First-principles data

Formula; Space group; System; expt.; Theory; Remark; Calculated band-gap energy [eV]
Pb2ScTaO6 (lead scandium tantalate); Pmm2, No. 25; -; -; SCAN; doubtful: the cell isn't fully relaxed; 2.79
Ga3P2As; Imm2; -; -; r²SCANh+D4; -; 2.25
SnZnO2; Imma, No. 74; at 2 GPa; -; r²SCAN+D3(BJ); -; 1.55
Cu3Ir; Fm-3m, No. 225; on the lattice of CoCu3; -; GGA-PBE; -; 0.00
cristobalite-type boron phosphate; I-4, No. 82; +1.5% biaxial strain in the (001) plane; -; HSE06@PBE; -; 9.50
NiPtFe6; P4/mmm, No. 123; +0.75% uniaxial strain along [110]; -; GGA-PBEsol; -; 0.00
ZrO2 (zirconium dioxide); P42/nmc, No. 137; -; band gap = 5.8 eV (tetragonal); HSE06@PBE; -; 6.08
TaLi2SbO6; R3, No. 146; +1% biaxial strain in the (0001) plane; -; HSE06@PBE; -; 5.10
Se5S; P1; +1% uniaxial strain along [001]; -; HSE06@PBE; -; 1.74
Cs2AgBiBr6 (CABB); Fm-3m, No. 225; -0.8% biaxial strain in the (001) plane; unstrained Cs2AgBiBr6 (cubic double perovskite, Fm-3m): band gap = 1.87 eV (300 K, optical absorption); HSE; -; 1.99
L12 Ru3Nb; -; -1.6% biaxial strain in the (001) plane; unstrained Ru3Nb (phase not stated): band gap = 0 eV (a metal, no gap); r²SCAN; -; 0.00
PbSi3C4; P-43m; -; -; HSE; -; 2.83
SrCaGaSbO6; I-4; -; -; WC; -; 1.89
Ga6ZnSiN8; P-42m, No. 111; -; -; HSE06@PBE; -; 3.13
Al6WO12; R-3; -; -; HSE06@PBE; -; 4.99
W3HfC2; P63/mmc, No. 194; +2% biaxial strain in the (0001) plane; -; LDA; -; 0.00